Calculated properties

Fe4NiMgO8 in No. 12 | GW (G0W0@r2SCAN) | theoretical energy gap 2.0 eV [lab value: Fe4NiMgO8 (alloy, Fd-3m): band gap 1.85 eV (nanostructure, diffuse reflectance)]